## Hf2N4V (Pnma, No. 62)
r2SCAN+rVV10 results
calculated band gap: 0.00 eV

## BaO6PrSbZn (R3, No. 146)
hybrid DFT (HSE06) results
remark: 4f levels left out
calculated band gap: 3.96 eV

## Al3La3O18ReSr3Ti2 (P1, No. 1)
hybrid DFT (HSE06) results
calculated band gap: 1.76 eV

## K8Os3Nb5O24 (I4/mmm)
hybrid DFT (HSE06) results
calculated band gap: 0.48 eV

## HgRb2SnTe4 (I-42m, No. 121)
G0W0 with spin-orbit coupling results
calculated band gap: 1.39 eV

## CoCu (P-6m2, No. 187)
DFT (r2SCAN) results
calculated band gap: 0.00 eV

## Cr2SSe2 (C2/c, No. 15)
r2SCAN+rVV10 results
calculated band gap: 0.28 eV

## N5Sc3W (P-1, No. 2)
DFT (r2SCAN) results
calculated band gap: 1.50 eV

## BeCl4Na2 (Pnma, No. 62)
r2SCAN0 results
calculated band gap: 8.15 eV

## Bi6Ca5Cl6NiO12 (Pm, No. 6)
r2SCAN+rVV10 results
calculated band gap: 1.60 eV

## Al3Mg2Mn (Ama2, No. 40)
DFT (r2SCAN) results
calculated band gap: 0.00 eV

## Ir2MoO6 (P42/mnm, No. 136)
hybrid DFT (HSE06) results
calculated band gap: 0.00 eV

## Lu3RhO6 (R-3)
r2SCAN+rVV10 results
calculated band gap: 2.29 eV

## Sr3Mo2Al3 (Amm2)
DFT (r2SCAN) results
calculated band gap: 0.00 eV

## B2Mo7 (P21/m, No. 11)
DFT (r2SCAN) results
calculated band gap: 0.00 eV

## double perovskite Ba2MgMoO6
hybrid DFT (HSE06) results
calculated band gap: 3.45 eV
experiment: band gap 2.7 eV (powder, diffuse reflectance)